First-principles data

formula; symmetry; method; computed E_CBM − E_VBM with spin-orbit coupling [eV]; experimental value
CuBr; F-43m; dielectric-dependent hybrid r²SCAN; 2.70; band gap 2.91 eV (zinc blende, 300 K)
Sb₂Se₃ (antimony selenide); Pnma, no. 62; dielectric-dependent hybrid r²SCAN; 1.35; band gap 1.2 eV (orthorhombic, 0 K, approximate)
AlAs (aluminum arsenide); F-43m, no. 216; HSE06; 1.98; band gap 2.16 eV (cubic, indirect)
SrHfO3; Pnma; dielectric-dependent hybrid r²SCAN; 6.84; SrHfO3 (Pnma): band gap 6.1 eV (film, spectroscopic ellipsometry)
CuAlTe₂ (copper aluminum ditelluride); I-42d, no. 122; dielectric-dependent hybrid r²SCAN; 2.26; band gap 2.06 eV (chalcopyrite, 300 K)
HgCdTe₂; P-4m2, no. 115; dielectric-dependent hybrid r²SCAN; 0.52; -